Q: What does DFT (r2SCAN) give for Ca₇LiTe₈F₄₈ in I4mm?
A: The formation enthalpy is -2.81 eV atom⁻¹.

Q: What does DFT (r2SCAN) give for BaSi in Cmcm?
A: The formation enthalpy is -0.53 eV atom⁻¹.
Measurements on BaSi (Cmcm) find a formation enthalpy of -100 kJ/mol (give or take 0.03, by Knudsen effusion).

Task: estimate the hybrid DFT (HSE06) result for CaSc₇V₇O₃₂S in I222.
Answer: formation enthalpy -2.89 eV atom⁻¹

Q: What does r2SCAN+rVV10 give for InZn₂AgTe₄ in I4̄2m?
A: The formation enthalpy is -0.42 eV atom⁻¹.

Q: What does DFT (r2SCAN) give for Nb₁₂Ta₄C₁₅ in P3m1?
A: The formation enthalpy is -0.65 eV atom⁻¹.

Task: estimate the DFT (r2SCAN) result for Y₃Sb in P4₂/n.
Answer: formation enthalpy -0.72 eV atom⁻¹

Q: What does DFT (r2SCAN) give for ScHo₆Se₈ in Fm3̄m?
A: The formation enthalpy is -2.07 eV atom⁻¹.

Q: What does DFT (r2SCAN) give for Sn₁₂Cu₄Ni₈Zr₇Sc₅ in Cm?
A: The formation enthalpy is -0.69 eV atom⁻¹.